Relaxed structures from a DFT study of F on Te's site in CdTe (F-43m)

They can include metastable forms and reference structures, such as a clean host or a free molecule. Learned potentials proposed many of the starting structures, and made any amorphous part.

A periodic cell (Cd27FTe26, charge +1), relaxed in r2SCAN+rVV10:
54
Lattice="9.7754 0 -9.7754 0 9.7754 -9.7754 9.7754 9.7754 0" pbc="T T T"
F 11.443 10.534 -17.969
Te 14.712 14.729 -17.854
Te 17.961 17.943 -17.855
Cd 19.513 16.224 -16.251
Te 14.556 11.276 -14.787
Te 11.344 8.164 -14.705
Te 8.125 11.399 -14.64
Te 17.899 14.574 -14.636
Te 11.47 14.708 -14.617
Te 14.692 17.931 -14.639
Cd 13.031 6.617 -13.074
Cd 13.069 12.946 -13.071
Cd 9.795 9.799 -13.006
Cd 16.293 9.808 -13.04
Cd 16.299 16.259 -13.037
Te 11.344 4.949 -11.463
Te 8.129 8.149 -11.433
Te 14.659 8.178 -11.396
Te 4.875 11.384 -11.391
Te 11.387 11.43 -11.395
Te 14.707 14.561 -11.445
Te 8.129 14.696 -11.402
Te 11.476 17.905 -11.387
Te 18.041 11.279 -11.304
Cd 9.787 6.608 -9.769
Cd 16.334 6.613 -9.76
Cd 6.559 9.787 -9.76
Cd 13.033 9.828 -9.776
Cd 16.334 12.943 -9.807
Cd 9.764 13.085 -9.771
Cd 13.086 16.2 -9.826
Cd 0.192 9.705 -9.616
Te 8.101 4.93 -8.217
Te 4.873 8.128 -8.22
Te 8.15 11.422 -8.151
Te 11.4 8.197 -8.144
Te 14.65 11.428 -8.135
Te 11.406 14.674 -8.145
Cd 3.096 9.703 -6.72
Cd 3.262 3.311 -6.501
Cd 6.485 6.577 -6.519
Cd 13.025 6.618 -6.516
Cd 9.762 9.816 -6.504
Cd 16.264 9.805 -6.531
Cd 6.484 12.966 -6.485
Cd 9.432 3.666 -6.176
Te 4.891 4.922 -4.868
Te 8.146 8.156 -4.892
Te 11.413 11.417 -4.896
Cd 13.019 9.791 -3.289
Cd 6.497 3.279 -3.23
Cd 9.775 6.579 -3.222
Cd 9.754 12.959 -3.225
Cd 3.581 3.674 -0.32

A periodic cell (Cd27FTe26, charge -1), relaxed in r2SCAN+rVV10:
54
Lattice="9.7754 0 -9.7754 0 9.7754 -9.7754 9.7754 9.7754 0" pbc="T T T"
Cd 12.357 12.835 -18.863
F 11.418 10.22 -17.977
Te 14.567 14.648 -18
Te 17.879 17.903 -17.894
Cd 10.374 12.886 -16.878
Cd 16.221 13.111 -16.331
Cd 13.109 16.348 -16.26
Cd 19.52 16.286 -16.268
Cd 6.607 9.913 -16.243
Te 8.347 11.63 -14.863
Te 14.569 11.372 -14.779
Te 11.368 14.682 -14.755
Te 11.372 8.135 -14.637
Te 17.899 14.633 -14.632
Te 14.706 18.046 -14.641
Cd 9.735 9.915 -13.117
Cd 16.29 9.874 -13.053
Cd 13.025 13.108 -13.123
Cd 13.036 6.513 -12.999
Cd 6.542 6.597 -13.033
Cd 3.344 9.924 -12.954
Cd 6.52 12.952 -13.038
Cd 9.823 3.331 -12.948
Te 11.456 17.915 -11.465
Te 14.671 8.198 -11.426
Te 8.148 8.271 -11.424
Te 11.425 11.455 -11.437
Te 14.716 14.639 -11.445
Te 8.134 14.678 -11.445
Te 11.482 4.877 -11.301
Te 18.019 11.368 -11.328
Te 4.7 11.646 -11.209
Cd 6.618 3.323 -9.752
Cd 16.251 6.512 -9.792
Cd 9.762 6.572 -9.82
Cd 13.037 9.837 -9.773
Cd 6.457 9.929 -9.848
Cd 9.782 13.086 -9.796
Cd 13.077 16.293 -9.827
Cd 0.092 9.643 -9.699
Te 4.929 8.152 -8.207
Te 8.141 11.459 -8.15
Te 14.698 11.454 -8.158
Te 11.417 14.7 -8.155
Te 8.243 4.902 -8.098
Te 11.424 8.177 -8.148
Cd 3.152 9.668 -6.637
Cd 3.279 3.307 -6.513
Cd 6.553 6.537 -6.537
Cd 9.805 9.842 -6.533
Te 4.925 4.906 -4.875
Te 8.143 8.206 -4.904
Te 11.415 11.455 -4.865
Cd 9.777 6.535 -3.313

A periodic cell (Cd27FTe26, atomic moments summing to 0.4 μB), relaxed in r2SCAN+rVV10 with forces of up to 0.17 eV/Å left:
54
Lattice="9.7754 0 -9.7754 0 9.7754 -9.7754 9.7754 9.7754 0" pbc="T T T"
Cd 9.918 9.874 -19.366
Cd 12.889 12.991 -19.402
Te 14.655 14.678 -17.927
Te 17.957 17.956 -17.888
F 11.186 10.852 -17.735
Cd 10.102 12.762 -16.622
Cd 12.83 9.891 -16.461
Cd 16.266 13.043 -16.29
Cd 13.017 16.297 -16.269
Cd 19.537 16.27 -16.269
Cd 6.52 9.802 -16.246
Te 8.251 11.465 -14.77
Te 11.375 8.192 -14.701
Te 14.583 11.37 -14.74
Te 11.355 14.596 -14.745
Te 17.907 14.632 -14.638
Te 14.646 17.93 -14.64
Cd 13.038 6.573 -13.07
Cd 6.561 13.028 -13.073
Cd 13.028 13.065 -13.075
Cd 9.79 3.265 -12.996
Cd 6.51 6.531 -13.026
Cd 9.734 9.804 -13.032
Cd 16.299 9.81 -13.041
Te 11.42 4.907 -11.393
Te 8.121 8.155 -11.391
Te 14.665 8.168 -11.409
Te 11.405 11.411 -11.425
Te 4.844 11.48 -11.364
Te 14.668 14.64 -11.409
Te 8.153 14.679 -11.417
Te 11.405 17.972 -11.352
Te 17.988 11.376 -11.334
Cd 6.562 3.294 -9.761
Cd 3.277 6.525 -9.784
Cd 9.762 6.532 -9.758
Cd 16.324 6.571 -9.778
Cd 6.492 9.819 -9.774
Cd 13.035 9.816 -9.77
Cd 9.785 13.057 -9.789
Te 8.142 11.424 -8.153
Te 8.236 4.826 -8.102
Te 4.838 8.2 -8.141
Te 11.416 8.151 -8.15
Te 14.686 11.41 -8.144
Te 11.411 14.667 -8.148
Cd 3.276 3.278 -6.514
Cd 6.539 6.542 -6.548
Cd 9.787 9.805 -6.534
Te 4.907 4.907 -4.895
Te 8.158 8.163 -4.896
Te 11.404 11.414 -4.886
Cd 9.807 6.541 -3.268
Cd 3.259 0.045 -3.23

A periodic cell (Cd27FTe26, atomic moments summing to 0.4 μB), relaxed in r2SCAN+rVV10 with forces of up to 0.14 eV/Å left:
54
Lattice="9.7754 0 -9.7754 0 9.7754 -9.7754 9.7754 9.7754 0" pbc="T T T"
Cd 9.897 9.92 -19.371
Te 14.646 14.688 -17.952
Te 17.935 17.982 -17.906
F 11.13 10.956 -17.718
Cd 10.035 12.746 -16.603
Cd 12.799 9.937 -16.485
Cd 16.248 13.046 -16.305
Cd 19.508 16.29 -16.28
Te 14.564 11.385 -14.754
Te 8.207 11.45 -14.762
Te 11.325 14.596 -14.764
Te 11.357 8.212 -14.726
Te 17.879 14.648 -14.654
Te 14.606 17.926 -14.658
Cd 13.015 6.599 -13.093
Cd 16.278 9.834 -13.06
Cd 13.002 13.074 -13.091
Cd 9.761 3.274 -13.019
Cd 9.714 9.795 -13.036
Cd 16.255 16.315 -13.035
Te 11.401 4.919 -11.425
Te 8.102 8.147 -11.392
Te 14.648 8.184 -11.429
Te 11.379 11.418 -11.438
Te 4.858 11.458 -11.408
Te 14.636 14.649 -11.417
Te 8.142 14.699 -11.436
Te 11.371 17.992 -11.358
Te 17.962 11.396 -11.349
Cd 6.533 3.306 -9.774
Cd 3.255 6.546 -9.797
Cd 9.743 6.522 -9.767
Cd 16.313 6.589 -9.798
Cd 6.483 9.819 -9.774
Cd 13.011 9.821 -9.789
Cd 9.771 13.075 -9.799
Cd 12.935 3.237 -9.711
Te 4.805 8.224 -8.151
Te 11.391 8.155 -8.169
Te 8.13 11.434 -8.167
Te 14.652 11.422 -8.161
Te 11.387 14.69 -8.156
Te 8.208 4.828 -8.108
Cd 6.519 6.561 -6.579
Cd 6.477 0.031 -6.489
Cd 3.255 3.299 -6.533
Cd 12.987 6.517 -6.518
Cd 9.774 9.814 -6.546
Te 4.886 4.932 -4.92
Te 8.133 8.18 -4.916
Te 11.388 11.434 -4.905
Cd 3.224 0.046 -3.252
Cd 6.544 3.284 -3.322
Cd 9.792 6.559 -3.294

A periodic cell (Cd27FTe26, charge -1), relaxed in r2SCAN+rVV10:
54
Lattice="9.7754 0 -9.7754 0 9.7754 -9.7754 9.7754 9.7754 0" pbc="T T T"
Cd 12.322 12.768 -18.845
F 11.565 10.223 -18.108
Te 14.549 14.629 -18.013
Te 17.903 17.913 -17.895
Cd 10.353 12.972 -16.865
Cd 16.207 13.1 -16.344
Cd 13.112 16.333 -16.269
Cd 19.52 16.266 -16.27
Cd 6.619 9.904 -16.233
Te 14.579 11.342 -14.786
Te 8.33 11.638 -14.847
Te 11.371 8.143 -14.663
Te 11.383 14.68 -14.734
Te 17.896 14.612 -14.642
Te 14.712 18.023 -14.649
Cd 9.73 9.911 -13.131
Cd 13.027 13.061 -13.129
Cd 9.828 3.325 -12.953
Cd 13.012 6.516 -13.004
Cd 6.538 6.569 -13.038
Cd 16.294 9.847 -13.043
Cd 3.341 9.885 -12.957
Cd 6.494 12.922 -13.014
Te 14.72 14.599 -11.457
Te 11.461 17.873 -11.466
Te 14.664 8.18 -11.419
Te 8.149 8.252 -11.446
Te 11.417 11.434 -11.433
Te 8.112 14.654 -11.427
Te 11.485 4.86 -11.296
Te 18.034 11.349 -11.333
Te 4.678 11.605 -11.194
Cd 6.455 9.891 -9.854
Cd 6.617 3.285 -9.758
Cd 16.253 6.513 -9.769
Cd 9.764 6.566 -9.835
Cd 13.032 9.821 -9.765
Cd 9.768 13.059 -9.79
Cd 13.081 16.244 -9.83
Cd 0.126 9.64 -9.71
Te 4.939 8.104 -8.217
Te 8.126 11.429 -8.15
Te 14.698 11.433 -8.151
Te 11.412 14.669 -8.154
Te 8.219 4.906 -8.12
Te 11.415 8.161 -8.145
Cd 3.178 9.649 -6.666
Cd 3.273 3.281 -6.505
Cd 6.538 6.506 -6.512
Cd 9.794 9.824 -6.529
Te 4.905 4.882 -4.855
Te 8.14 8.178 -4.897
Te 11.41 11.425 -4.859
Cd 9.757 6.506 -3.292

A periodic cell (Cd27FTe26, charge -1), relaxed in r2SCAN+rVV10 with forces of up to 0.17 eV/Å left:
54
Lattice="9.7754 0 -9.7754 0 9.7754 -9.7754 9.7754 9.7754 0" pbc="T T T"
Cd 16.328 16.346 -19.503
Cd 9.846 10.663 -18.648
F 12.465 11.241 -18.008
Te 14.679 14.652 -17.873
Te 17.956 18.024 -17.938
Cd 9.776 12.605 -16.707
Cd 9.752 6.589 -16.311
Cd 12.919 16.196 -16.25
Cd 16.225 19.493 -16.257
Cd 16.332 13.05 -16.236
Te 11.178 14.464 -14.857
Te 11.446 8.226 -14.733
Te 8.054 11.408 -14.659
Te 14.556 17.854 -14.652
Te 14.683 11.406 -14.631
Te 17.98 14.674 -14.622
Cd 9.742 9.803 -13.088
Cd 12.917 13.072 -13.138
Cd 12.969 6.528 -12.996
Cd 16.331 9.776 -12.96
Cd 9.863 16.277 -13.023
Cd 16.254 16.279 -13.042
Cd 12.9 19.433 -12.96
Cd 9.761 3.234 -12.94
Te 14.566 14.643 -11.464
Te 8.175 8.094 -11.438
Te 14.634 8.135 -11.377
Te 4.853 11.308 -11.412
Te 11.369 11.4 -11.417
Te 8.116 14.668 -11.404
Te 11.46 4.786 -11.281
Te 17.979 11.342 -11.296
Te 11.167 18.054 -11.258
Cd 16.264 13.058 -9.854
Cd 12.905 16.349 -9.904
Cd 6.539 9.721 -9.792
Cd 13.002 9.8 -9.753
Cd 9.739 13.042 -9.77
Cd 9.744 6.458 -9.744
Cd 3.354 12.888 -9.64
Te 4.86 8.076 -8.213
Te 11.375 14.674 -8.155
Te 8.067 4.868 -8.127
Te 11.375 8.122 -8.141
Te 8.123 11.374 -8.14
Te 14.647 11.412 -8.143
Cd 3.375 9.847 -6.626
Cd 6.473 6.521 -6.492
Cd 9.754 9.764 -6.484
Cd 12.989 13.034 -6.522
Te 4.823 4.882 -4.86
Te 8.13 8.107 -4.855
Te 11.386 11.391 -4.86
Cd 6.457 3.252 -3.219

A periodic cell (Cd27FTe26, charge -1), relaxed in r2SCAN+rVV10:
54
Lattice="9.7754 0 -9.7754 0 9.7754 -9.7754 9.7754 9.7754 0" pbc="T T T"
Cd 12.495 12.951 -19.014
Te 14.601 14.687 -17.961
Te 17.868 17.891 -17.867
F 11.234 10.255 -17.758
Cd 10.515 12.798 -17.04
Cd 16.211 13.08 -16.313
Cd 6.596 9.903 -16.213
Cd 13.062 16.339 -16.232
Cd 19.511 16.268 -16.249
Te 8.357 11.621 -14.878
Te 14.56 11.355 -14.76
Te 11.328 14.633 -14.785
Te 11.348 8.123 -14.612
Te 17.881 14.618 -14.618
Te 14.679 18.03 -14.628
Cd 9.702 9.912 -13.107
Cd 6.543 12.931 -13.062
Cd 13.001 13.107 -13.127
Cd 13.055 6.526 -13.011
Cd 6.519 6.583 -13.025
Cd 16.303 9.867 -13.04
Cd 9.803 3.306 -12.944
Cd 3.315 9.904 -12.946
Te 14.673 8.201 -11.415
Te 8.116 8.263 -11.414
Te 11.411 11.443 -11.435
Te 14.698 14.625 -11.438
Te 8.132 14.662 -11.443
Te 11.436 17.916 -11.428
Te 11.441 4.922 -11.342
Te 18.016 11.363 -11.298
Te 4.712 11.631 -11.23
Cd 16.27 6.52 -9.798
Cd 9.721 6.575 -9.797
Cd 13.03 9.839 -9.765
Cd 6.438 9.915 -9.825
Cd 9.777 13.073 -9.789
Cd 13.069 16.275 -9.814
Cd 6.61 3.332 -9.735
Cd 0.079 9.647 -9.648
Te 4.903 8.148 -8.186
Te 8.265 4.865 -8.073
Te 11.413 8.172 -8.15
Te 8.13 11.447 -8.143
Te 14.696 11.443 -8.148
Te 11.407 14.687 -8.142
Cd 3.125 9.656 -6.605
Cd 3.277 3.294 -6.507
Cd 6.56 6.52 -6.539
Cd 9.798 9.831 -6.53
Te 4.926 4.894 -4.873
Te 8.145 8.193 -4.896
Te 11.403 11.446 -4.86
Cd 9.787 6.515 -3.309

A periodic cell (Cd27FTe26, atomic moments summing to 0.4 μB), relaxed in r2SCAN+rVV10 with forces of up to 0.22 eV/Å left:
54
Lattice="9.7754 0 -9.7754 0 9.7754 -9.7754 9.7754 9.7754 0" pbc="T T T"
Cd 16.306 16.322 -19.528
Cd 9.96 9.891 -19.401
Cd 12.726 12.842 -19.248
F 11.491 10.839 -18.031
Te 14.606 14.626 -17.963
Te 17.983 17.975 -17.924
Cd 12.867 9.905 -16.49
Cd 10.021 12.936 -16.531
Cd 9.772 6.521 -16.278
Cd 16.256 13.062 -16.303
Te 11.413 8.206 -14.724
Te 14.592 11.375 -14.745
Te 8.232 11.494 -14.744
Te 17.917 14.644 -14.665
Te 11.395 14.665 -14.702
Te 14.69 17.944 -14.678
Cd 9.778 9.823 -13.068
Cd 13.04 13.06 -13.073
Cd 9.795 3.295 -13.003
Cd 6.532 6.538 -13.044
Cd 13.017 6.56 -13.035
Cd 16.303 9.825 -13.038
Cd 6.505 13.022 -13.026
Te 11.447 4.857 -11.354
Te 8.159 8.166 -11.428
Te 14.676 8.167 -11.407
Te 11.413 11.422 -11.421
Te 14.689 14.645 -11.427
Te 8.145 14.678 -11.413
Te 11.434 17.974 -11.378
Te 18.003 11.388 -11.342
Te 4.791 11.487 -11.311
Cd 6.567 3.286 -9.774
Cd 3.288 6.515 -9.802
Cd 9.789 6.534 -9.791
Cd 6.513 9.813 -9.816
Cd 13.045 9.814 -9.775
Cd 9.78 13.059 -9.782
Te 4.851 8.203 -8.173
Te 11.414 8.159 -8.153
Te 8.132 11.42 -8.158
Te 14.685 11.426 -8.152
Te 11.415 14.674 -8.153
Te 8.188 4.889 -8.129
Cd 6.557 0.051 -6.514
Cd 3.273 3.285 -6.509
Cd 13.058 6.534 -6.526
Cd 6.508 6.57 -6.541
Cd 9.784 9.812 -6.53
Te 4.895 4.917 -4.886
Te 8.152 8.167 -4.894
Te 11.408 11.415 -4.883
Cd 3.302 0.045 -3.259
Cd 9.795 6.564 -3.243

A periodic cell (Cd64FTe63, charge +1), relaxed in r2SCAN+rVV10:
128
Lattice="-13.0339 0 13.0339 0 13.0339 13.0339 -13.0339 13.0339 0" pbc="T T T"
Cd -12.833 12.955 0.172
Cd -9.95 12.955 3.051
Cd -6.539 9.772 3.246
Cd -6.522 3.261 3.265
Cd -0.325 3.603 3.582
Te -11.449 11.395 4.847
Te -4.885 4.89 4.885
Te -8.153 8.133 4.875
Te -14.684 14.621 4.91
Cd -6.516 0.001 6.513
Cd -9.765 3.26 6.509
Cd -3.278 3.266 6.538
Cd -6.52 6.522 6.514
Cd -9.781 9.789 6.474
Cd -3.258 9.769 6.517
Cd -13.007 13.015 6.546
Cd -6.563 13.024 6.459
Cd -9.744 16.193 6.501
Te -8.147 4.888 8.149
Te -4.884 8.14 8.144
Te -11.414 8.156 8.114
Te -14.673 11.396 8.136
Te -8.15 11.391 8.126
Te -14.662 17.924 8.144
Te -17.927 14.66 8.154
Te -11.403 14.651 8.164
Cd -9.775 6.552 9.738
Cd -9.766 19.487 9.745
Cd -6.517 3.257 9.776
Cd -3.255 6.524 9.782
Cd -13.035 9.774 9.76
Cd -6.506 9.78 9.765
Cd -16.284 13.033 9.774
Cd -9.764 13.009 9.777
Cd -3.203 13.022 9.818
Cd -6.499 16.243 9.758
Cd -13.04 16.294 9.778
Cd -13.022 22.807 9.799
Te -11.458 4.919 11.363
Te -14.674 8.143 11.382
Te -8.14 8.141 11.399
Te -17.919 11.392 11.385
Te -11.413 11.396 11.395
Te -4.868 11.392 11.409
Te -21.173 14.611 11.401
Te -8.141 14.642 11.399
Te -14.662 14.658 11.401
Te -17.926 17.922 11.405
Te -11.398 17.899 11.404
Te -14.651 21.169 11.415
Cd -9.461 3.604 12.722
Cd -13.02 6.591 13.038
Cd -16.296 9.77 13.024
Cd -9.753 9.797 13.011
Cd -13.032 13.03 13.03
Cd -6.519 13.01 13.023
Cd -3.241 16.191 13.001
Cd -16.286 16.294 13.023
Cd -9.77 16.267 13.028
Cd -13.027 19.525 13.035
Cd -6.486 19.486 13.023
Cd -19.515 19.585 13.038
Cd -9.731 22.703 12.988
Cd -16.25 22.825 13.043
Cd -19.507 13.009 13.052
Te -14.69 4.908 14.595
Te -17.938 8.143 14.642
Te -21.196 11.374 14.603
Te -14.665 11.394 14.649
F -24.406 13.823 14.625
Te -11.403 8.195 14.659
Te -8.138 11.396 14.672
Te -11.402 14.648 14.66
Te -17.899 14.651 14.66
Te -4.906 14.652 14.661
Te -14.658 17.899 14.664
Te -8.146 17.9 14.655
Te -21.143 17.956 14.722
Te -17.89 21.191 14.675
Te -11.401 21.156 14.659
Te -14.625 24.431 14.711
Cd -16.317 6.535 16.28
Cd -9.784 6.597 16.284
Cd -13.053 9.795 16.311
Cd -16.285 13.009 16.296
Cd -9.773 13.03 16.29
Cd -3.29 13.018 16.268
Cd -19.559 16.203 16.316
Cd -13.033 16.267 16.291
Cd -16.313 19.496 16.292
Cd -9.777 19.526 16.285
Cd -13.065 22.715 16.323
Cd -19.535 22.81 16.295
Te -21.307 14.553 17.781
Te -14.66 8.127 17.918
Te -17.93 11.385 17.91
Te -11.391 11.394 17.924
Te -14.661 14.64 17.92
Te -8.143 14.656 17.921
Te -17.94 17.859 17.921
Te -11.405 17.9 17.916
Te -14.689 21.104 17.948
Te -21.158 21.182 17.937
Te -17.912 24.432 17.936
Te -24.374 17.944 17.951
Cd -13.037 13.009 19.543
Cd -19.546 19.512 19.549
Cd -16.299 16.246 19.559
Cd -13.032 19.495 19.571
Cd -26.057 19.57 19.578
Cd -22.801 22.808 19.559
Cd -16.292 22.782 19.551
Te -21.172 17.854 21.149
Te -14.651 11.386 21.188
Te -17.916 14.591 21.173
Te -11.399 14.65 21.159
Te -14.659 17.858 21.199
Te -17.915 21.142 21.175
Te -24.418 21.178 21.198
Te -21.16 24.429 21.183
Cd -9.794 13.012 22.771
Cd -13.055 16.201 22.816
Cd -16.288 19.51 22.804
Cd -19.538 22.781 22.798
Te -17.889 17.853 24.43
Te -21.136 21.096 24.395
Te -24.381 24.41 24.456
Te -14.525 14.552 24.561

A periodic cell (Cd64FTe63, charge -1), relaxed in r2SCAN+rVV10:
128
Lattice="-13.0339 0 13.0339 0 13.0339 13.0339 -13.0339 13.0339 0" pbc="T T T"
Cd -6.486 6.485 0.001
Cd -12.926 12.905 0.103
Cd -9.881 12.911 3.146
Cd -3.217 6.471 3.259
Cd -6.516 9.75 3.255
Cd -16.21 13.107 3.308
Te -14.414 14.804 4.644
Te -4.864 4.854 4.896
Te -8.132 8.113 4.902
Te -11.44 11.366 4.905
Cd -13.078 13.109 6.44
Cd -16.179 16.2 6.404
Cd -9.776 3.239 6.54
Cd -13.034 6.484 6.55
Cd -6.503 6.468 6.538
Cd -0.001 6.474 6.474
Cd -9.779 9.747 6.521
Cd -16.283 9.781 6.517
Cd -19.524 13.029 6.544
Te -4.891 8.145 8.147
Te -14.648 11.443 8.114
Te -8.154 11.41 8.13
Te -11.398 14.664 8.117
Te -14.669 17.889 8.122
Te -8.143 4.855 8.18
Te -11.392 8.111 8.172
Te -17.925 14.712 8.155
Cd -13.025 9.794 9.749
Cd -9.77 19.516 9.744
Cd -16.277 6.525 9.792
Cd -9.789 6.455 9.837
Cd -19.552 9.782 9.786
Cd -6.522 9.786 9.771
Cd -16.314 13.033 9.754
Cd -9.785 13.041 9.766
Cd -13.033 16.272 9.759
Cd -16.316 19.502 9.758
Cd -13.038 22.782 9.765
Cd -12.985 3.285 9.858
Cd -22.75 13.112 9.865
Cd -19.68 16.194 9.905
Te -8.144 8.149 11.404
Te -14.667 8.189 11.402
Te -17.955 11.444 11.42
Te -11.398 11.405 11.408
Te -4.881 11.408 11.407
Te -14.669 14.65 11.401
Te -8.136 14.656 11.4
Te -17.952 17.887 11.402
Te -11.406 17.905 11.396
Te -14.681 21.146 11.389
Te -11.348 4.827 11.516
Te -21.444 14.812 11.672
Cd -13.063 6.49 13.003
Cd -16.317 9.799 13.043
Cd -13.041 13.025 13.034
Cd -19.635 13.116 12.978
Cd -16.311 16.273 13.036
Cd -9.77 16.283 13.03
Cd -19.607 19.49 13.046
Cd -13.039 19.535 13.029
Cd -16.304 22.781 13.032
Cd -9.759 22.766 13.014
Cd -16.212 3.284 13.08
Cd -9.789 9.75 13.051
Cd -6.505 13.037 13.05
Cd -23.496 16.051 13.732
Te -21.156 11.365 14.624
F -24.399 13.424 14.619
Te -21.28 17.864 14.613
Te -14.579 4.851 14.72
Te -17.901 8.119 14.674
Te -11.402 8.115 14.671
Te -14.663 11.403 14.679
Te -8.148 11.404 14.662
Te -17.953 14.661 14.668
Te -11.404 14.657 14.665
Te -4.857 14.66 14.662
Te -14.671 17.905 14.662
Te -8.136 17.903 14.668
Te -17.946 21.145 14.653
Te -11.404 21.158 14.663
Te -14.687 24.396 14.697
Cd -25.453 16.095 15.691
Cd -13.021 9.746 16.286
Cd -16.307 13.044 16.287
Cd -9.773 13.029 16.305
Cd -19.626 16.322 16.251
Cd -13.04 16.282 16.299
Cd -6.5 16.27 16.294
Cd -22.764 19.528 16.328
Cd -16.326 19.515 16.296
Cd -9.772 19.533 16.297
Cd -19.519 22.83 16.287
Cd -13.054 22.759 16.31
Te -21.304 14.629 17.8
Te -24.484 17.892 17.846
Te -14.678 8.159 17.935
Te -17.946 11.415 17.918
Te -11.413 11.401 17.928
Te -8.137 14.65 17.935
Te -14.67 14.656 17.935
Te -17.954 17.882 17.928
Te -11.401 17.903 17.932
Te -14.682 21.127 17.941
Te -21.165 21.224 17.936
Te -17.882 24.473 17.913
Cd -19.626 13.072 19.485
Cd -22.847 16.322 19.478
Cd -19.552 19.563 19.547
Cd -16.307 9.8 19.556
Cd -13.024 13.038 19.572
Cd -16.304 16.283 19.574
Cd -22.812 22.83 19.582
Te -21.172 17.885 21.148
Te -14.668 11.414 21.2
Te -17.924 14.614 21.181
Te -11.405 14.657 21.215
Te -14.658 17.884 21.221
Te -24.446 21.15 21.162
Te -17.915 21.184 21.188
Te -21.188 24.474 21.22
Cd -19.53 16.284 22.8
Cd -16.231 13.07 22.882
Te -17.883 17.886 24.445
Te -21.162 21.128 24.422
Te -24.404 24.395 24.409
Te -14.544 14.626 24.56

A periodic cell (Cd64FTe63, atomic moments summing to 0.5 μB), relaxed in r2SCAN+rVV10:
128
Lattice="-13.0339 0 13.0339 0 13.0339 13.0339 -13.0339 13.0339 0" pbc="T T T"
Cd -6.495 6.502 0.01
Cd -12.906 13.073 0.2
Cd -9.97 13.074 3.132
Cd -16.273 13.044 3.308
Te -14.51 14.717 4.733
Te -4.863 4.875 4.872
Te -8.139 8.141 4.878
Te -11.443 11.409 4.866
Cd -16.209 16.259 6.431
Cd -9.777 3.259 6.518
Cd -13.03 6.502 6.542
Cd -6.495 6.507 6.507
Cd -9.771 9.79 6.488
Cd -19.552 13.046 6.545
Cd -13.083 13.045 6.493
Te -8.141 4.888 8.143
Te -11.394 8.153 8.144
Te -4.877 8.153 8.134
Te -14.683 11.417 8.145
Te -8.147 11.416 8.13
Te -11.411 14.648 8.122
Te -17.909 14.705 8.132
Te -14.649 17.909 8.121
Cd -13.02 3.263 9.805
Cd -16.288 6.509 9.789
Cd -9.772 6.505 9.789
Cd -3.251 6.506 9.753
Cd -13.035 9.785 9.764
Cd -6.503 9.794 9.762
Cd -16.32 13.048 9.776
Cd -9.784 13.038 9.768
Cd -22.788 13.079 9.82
Cd -19.603 16.269 9.823
Cd -13.03 16.275 9.76
Cd -6.506 16.271 9.764
Cd -9.786 19.535 9.754
Te -11.392 4.866 11.446
Te -14.679 8.17 11.404
Te -8.136 8.161 11.393
Te -17.954 11.425 11.416
Te -11.404 11.406 11.403
Te -4.871 11.414 11.408
Te -14.666 14.665 11.402
Te -8.145 14.657 11.403
Te -17.923 17.92 11.395
Te -11.408 17.908 11.396
Te -14.658 21.174 11.399
Te -21.316 14.758 11.541
Cd -16.263 3.254 13.044
Cd -13.052 6.52 13.008
Cd -6.536 6.502 13.028
Cd -16.318 9.789 13.043
Cd -9.777 9.772 13.035
Cd -13.036 13.037 13.03
Cd -6.511 13.037 13.041
Cd -19.594 13.081 13.011
Cd -16.296 16.295 13.033
Cd -9.772 16.289 13.03
Cd -13.03 19.54 13.029
Cd -16.27 22.818 13.034
Cd -9.763 22.78 13.021
Cd -23.129 16.186 13.354
Te -21.242 11.455 14.647
Te -14.556 4.802 14.664
Te -17.91 8.133 14.684
Te -11.399 8.13 14.655
Te -14.663 11.407 14.662
Te -8.146 11.405 14.663
Te -4.866 14.648 14.67
Te -17.93 14.667 14.66
Te -11.405 14.664 14.663
Te -21.224 17.9 14.654
Te -14.666 17.922 14.663
Te -8.138 17.908 14.665
Te -17.924 21.18 14.658
Te -11.405 21.17 14.662
Te -14.646 24.442 14.7
F -24.696 14.064 14.925
Cd -25.693 16.051 15.916
Cd -16.225 6.467 16.272
Cd -19.582 9.804 16.272
Cd -13.015 9.777 16.272
Cd -6.511 9.784 16.295
Cd -16.29 13.046 16.282
Cd -9.773 13.037 16.293
Cd -19.577 16.298 16.278
Cd -13.035 16.294 16.292
Cd -6.504 16.275 16.288
Cd -16.319 19.532 16.291
Cd -9.772 19.54 16.286
Cd -22.788 19.558 16.311
Cd -13.055 22.76 16.311
Te -21.28 14.64 17.816
Te -24.442 17.835 17.815
Te -14.647 8.149 17.906
Te -17.925 11.411 17.905
Te -11.404 11.408 17.921
Te -14.664 14.665 17.923
Te -8.144 14.663 17.925
Te -17.941 17.898 17.93
Te -11.405 17.922 17.922
Te -14.684 21.143 17.942
Te -21.181 21.201 17.94
Te -17.922 24.447 17.943
Cd -16.282 9.786 19.54
Cd -13.024 13.045 19.549
Cd -19.597 13.051 19.488
Cd -22.821 16.289 19.521
Cd -26.049 19.5 19.484
Cd -9.786 9.79 19.577
Cd -16.302 16.279 19.565
Cd -19.563 19.544 19.551
Cd -16.301 22.797 19.561
Te -14.647 11.409 21.185
Te -17.918 14.621 21.179
Te -11.401 14.667 21.191
Te -21.186 17.893 21.167
Te -14.665 17.901 21.2
Te -24.461 21.166 21.17
Te -17.929 21.165 21.192
Te -21.192 24.458 21.213
Cd -26.049 22.835 22.842
Cd -19.557 22.805 22.816
Cd -16.229 13.049 22.858
Te -17.908 17.894 24.444
Te -21.175 21.148 24.433
Te -14.556 14.637 24.542
Te -24.425 24.488 24.503
